Calculated properties

Q: What does DFT (PBEsol) give for SnMgO<sub>2</sub> (P2<sub>1</sub>/m, #11) (-1% biaxial strain parallel to (001))?
A: The volume is 15.7 A^3/atom.

Q: What does DFT (PBE) give for HfSnS<sub>4</sub> (Imma, #74) (-0.75% biaxial strain parallel to (010))?
A: The a is 7.280 Å, the cell parameter along the b axis is 7.470 Å, the length of lattice vector c is 10.55 Å, the density ρ is 4.926 g/cc, the mean distance to the closest neighbouring atom is 2.569 Å and the minimum first-shell coordination distance d<sub>min</sub> of Sn is 2.588 Å.

Q: What does PBE+D3(BJ) give for a two-dimensional crystal of CaPb<sub>3</sub>I<sub>8</sub> (in-plane strain: +1.5%, biaxial)?
A: The ionization energy is 6.54 eV.

Q: What does DFT (LDA) give for Ca2CuO2Cl2 (I4/mmm) (remark: doubtful: it includes the strain energy of another functional's geometry)?
A: The heat of formation is -2.36 eV atom⁻¹.

Q: What does MACE-MPA-0 (machine-learned potential) give for VNbC<sub>2</sub> (P-6m2, #187) (-1.5% biaxial strain parallel to (0001))?
A: The volume is 10.4 A^3/atom.

Q: What does DFT (PBE) give for CuBiSCl<sub>2</sub> (Cmcm, #63) (-1% strain applied along the [010] axis)?
A: The theoretical bandgap energy is 0.61 eV.
Measurements on CuBiSCl2 (Cmcm) find an optical gap of 1.25 eV (at an unstated temperature, by diffuse reflectance, on a polycrystalline sample).

Q: What does DFT (PBEsol) give for InSn3 (Fm-3m)?
A: The heat of formation is 0.01 eV atom⁻¹.

Q: What does MS2 give for NbTaCSi (P4/mmm, #123)?
A: The theoretical bandgap energy is 0.00 eV.

Q: What does MACE-MPA-0 (machine-learned potential) give for Ni3Fe (Pmmn)?
A: The volume is 11.1 A^3/atom.
When Ni3Fe (Pm-3m) is measured, the volume is 11.14 Å³/atom (diffraction).

Task: estimate the PBEsol0 result for ScYN2 (P4/mmm).
Answer: theoretical direct band gap 1.631 eV

Q: What does rev-vdW-DF2 give for HfZrN<sub>2</sub> (P4/mmm, #123) (+2% strain applied along the [100] axis)?
A: The volume is 11.9 A^3/atom.

Task: estimate the DFT (PBE) result for rock-salt zinc telluride (Fm-3m, #225).
Answer: density of states within about 0.2 eV of the Fermi energy 0.510 states/eV per atom and avg. Fermi velocity v<sub>F</sub> 6.257 10⁵ m/s

Task: estimate the DFT (PBEsol) result for GaAlInB<sub>5</sub>N<sub>8</sub> (Pm, #6) (-0.75% biaxial strain parallel to (001)).
Answer: directional harmonic mean hole mass ⟨1/m<sub>h</sub>*⟩⁻¹ 0.973 mₑ, total energy per atom referenced to zero strain 1.153 meV per atom and direction-averaged in-plane stress σ<sub>ip</sub> (positive for tension) -2.950 GPa

Q: What does DFT (r2SCAN) give for zinc-blende GaAs (F-43m) (-1.2% biaxial strain in the (110) plane)?
A: The volume is 22.5 A^3/atom.
Measurements on unstrained GaAs (F-43m) find a volume of 22.59 Å³/atom (diffraction).

Q: What does DFT (PBEsol) give for SiGe<sub>5</sub>N<sub>8</sub> (Pm, #6) (-0.75% biaxial strain parallel to (001)) (remark: doubtful)?
A: The directional harmonic mean hole mass ⟨1/m<sub>h</sub>*⟩⁻¹ is 4.219 mₑ.

Task: estimate the CHGNet 0.3.0 (machine-learned potential) result for a two-dimensional crystal of MoReS<sub>4</sub> (in-plane strain: -0.8%, biaxial).
Answer: total energy per atom referenced to zero strain 1.474 meV per atom and mean in-plane stress (σ<sub>xx</sub> + σ<sub>yy</sub>)/2 (negative in compression) -0.982 N/m

Task: estimate the PET-OMAD-S (machine-learned potential) result for TiCr<sub>3</sub>Al<sub>2</sub>C<sub>2</sub> (P3m1, #156) (+2.4% strain applied along the [11-20] axis).
Answer: volume 11.6 A^3/atom

Task: estimate the DFT (PBEsol) result for CoRu<sub>2</sub> (Fm-3m, #225) (at the lattice parameters of CoCu<sub>2</sub>).
Answer: magnetic moment 0.47 μB per atom

Task: estimate the PET-OMAD-S (machine-learned potential) result for GaAl<sub>3</sub>Sb<sub>4</sub> (Cm, #8).
Answer: volume 29.0 A^3/atom

Q: What does DFT (PBE) give for LaRu<sub>2</sub>P<sub>2</sub> (I4/mmm, #139) (+2.4% biaxial strain parallel to (110))?
A: The density of states within about 0.2 eV of the Fermi energy is 0.580 states/eV per atom, the total energy per atom referenced to zero strain is 15.21 meV per atom and the direction-averaged in-plane stress σ<sub>ip</sub> (positive for tension) is 5.619 GPa.

Task: estimate the DFT (PBE) result for VSi (Amm2, #38).
Answer: heat of formation -0.35 eV atom⁻¹

Task: estimate the DFT (PBEsol) result for PbZrO3 (P4mm).
Answer: lowest zone-center optical phonon frequency (negative if imaginary) -56.97 cm^-1

Task: estimate the DFT (PBE) result for TaNbN2 (P-6m2).
Answer: volume 10.9 A^3/atom

Task: estimate the DFT (LDA) result for Sn<sub>3</sub>CdO<sub>4</sub> (Cm, #8) (remark: doubtful: it relaxed to a cell whose proportions differ from the given one's by over 8%).
Answer: volume 15.3 A^3/atom